Simulation summary

GW (G0W0@PBEsol) gives In2SeS (space group P3m1) (at 6 GPa) a computed band gap Eg of 1.35 eV. DFT (r2SCAN) predicts that tetragonal Pt5 Rh3 (space group I4/mmm, no. 139) (under biaxial strain of +1% in the (001) plane) has a computed band gap Eg of 0.00 eV. hybrid DFT (HSE06) gives tetragonal Ba1 O6 Pb1 Ti2 (space group P4mm, no. 99) a computed band gap Eg of 2.76 eV. vdW-DF-C09 predicts that rhombohedral ordered Ge0.6Si0.4 (space group R3m, no. 160) has a computed band gap Eg of 0.43 eV. When Ge0.6Si0.4 (alloy, amorphous) is measured, the optical gap is 1.41 eV (film, hydrogenated alloy). hybrid DFT (HSE06) gives cubic Ga3 N4 Y1 (space group Pm-3m, no. 221) (at the lattice parameters of YSc3N4) a computed band gap Eg of 0.00 eV. HSE06@PBE predicts that monoclinic ordered Ge1.5Si1.5N4 (space group C2, no. 5) (uniaxial strain ε = -1.2% along [001]) has a computed band gap Eg of 4.68 eV. HSE06@PBE gives trigonal Ag2 Ba1 S2 (space group P-3m1, no. 164) (under biaxial strain of -1.5% in the (10-10) plane) a computed band gap Eg of 1.99 eV. WC predicts that trigonal ordered Cd0.5Hg0.5Se (space group P3m1, no. 156) (at the lattice parameters of CdHgS2) has a computed band gap Eg of 0.00 eV. PBE+D4 gives trigonal ordered GaP0.25As0.75 (space group P3m1, no. 156) a computed band gap Eg of 0.58 eV. In experiments on GaP0.25As0.75 (alloy, F-43m), the band gap is 1.72 eV (film, photoluminescence). GW (G0W0@PBE) gives wurtzite gallium arsenide (under biaxial strain of +0.75% in the (0001) plane) a computed band gap Eg of 1.09 eV. In experiments on GaAs (phase not stated), the band gap is 1.43 eV (low-temperature grown). HSE06@PBE gives cubic ordered Sn0.125Si0.875 (space group P-43m, no. 215) (uniaxial strain ε = +1% along [110]) a computed band gap Eg of 0.68 eV. DFT (PBEsol) predicts that rhombohedral ordered Sn0.5Ge0.5 (space group R3m, no. 160) (under biaxial strain of +1.6% in the (0001) plane) has a computed band gap Eg of 0.00 eV. DFT (r2SCAN) predicts that orthorhombic ordered Zr0.5Ti0.5Si (space group Pmn21, no. 31) (under biaxial strain of -2% in the (010) plane) has a computed band gap Eg of 0.00 eV. HSE06@PBE predicts that tetragonal ordered PbS0.5Se0.5 (space group P4/mmm, no. 123) has a computed band gap Eg of 0.63 eV. When PbS0.5Se0.5 (alloy, Fm-3m) is measured, the band gap is 0.33 eV (300 K). vdW-DF-cx predicts that α-Sr2VO4 has a computed band gap Eg of 0.00 eV. As measured, Sr2VO4 (I4/mmm) has a band gap of 0.2 eV (film, optical conductivity). r²SCAN0 predicts that tetragonal Ge1 N4 Si2 (space group I-42d, no. 122) has a computed band gap Eg of 5.62 eV.